Computed values

SnGe<sub>3</sub>Te<sub>4</sub> (space group R-3m) by DFT (PBE) -> lowest optical phonon at the zone centre (negative if imaginary) -85.56 cm⁻¹
cubic NaBaTiBiO6 (space group F-43m, #216), uniaxial [001] strain of -1% by DFT (PBE) -> volume 13.6 Å³/atom
W<sub>3</sub>Mo<sub>5</sub> (space group C2/m) by PET-OMAD-S (machine-learned potential) -> shear modulus (Hill average) 102.9 GPa, Young's modulus (Hill average) 274.2 GPa
BaSr<sub>2</sub>O<sub>3</sub> (space group P-3m1), under uniaxial strain of -3% in the [0001] direction, other dimensions fixed by SevenNet-l3i5 (machine-learned potential) -> lowest optical phonon at the zone centre (negative if imaginary) 71.64 cm⁻¹
Y<sub>2</sub>InN<sub>3</sub> (space group I4/mmm), at the lattice parameters of Sc<sub>2</sub>InN<sub>3</sub> by LAK -> theoretical smallest direct gap 1.162 eV
LiCrS2 (space group C2/m) by MACE-MPA-0 (machine-learned potential) -> volume 16.0 Å³/atom [experimental value: LiCrS2 (P-3m1): volume 15.57 Å³/atom (diffraction)]
ZnTe (space group F-43m) by GW (G0W0 from PBE) -> theoretical smallest direct gap 1.953 eV [experimental value: band gap 2.39 eV (2 K)]
NaLaSn<sub>2</sub>O<sub>6</sub> (space group P4/mmm), at 12 GPa by DFT (PBE) -> lattice constant a 3.969 Å, lattice constant c 8.078 Å, density 6.463 g/cm³, mean distance to the nearest neighbour 2.147 Å, mean distance from the Sn site to its 6 nearest neighbours 2.010 Å
Mo<sub>2</sub>SSe<sub>2</sub>Te (space group P3m1) by MACE-MPA-0+D3(BJ) (machine-learned potential) -> volume 20.5 Å³/atom
WPCl (space group P-6m2), at 1 GPa by optB86b-vdW -> theoretical band gap 0.00 eV
LiMg<sub>2</sub>Pt (space group Fm-3m), +0.5% (001) biaxial strain by DFT (PBEsol) -> density 6.433 g/cm³, mean distance to the nearest neighbour 2.759 Å, shortest distance from Pt to its first shell of neighbours 2.759 Å, longest distance from Pt to its first shell of neighbours 2.759 Å, strain normal to the (001) plane -0.670 %
Mg2MnSe3 (space group C2/m) by PET-OMat-S (machine-learned potential) -> volume 20.7 Å³/atom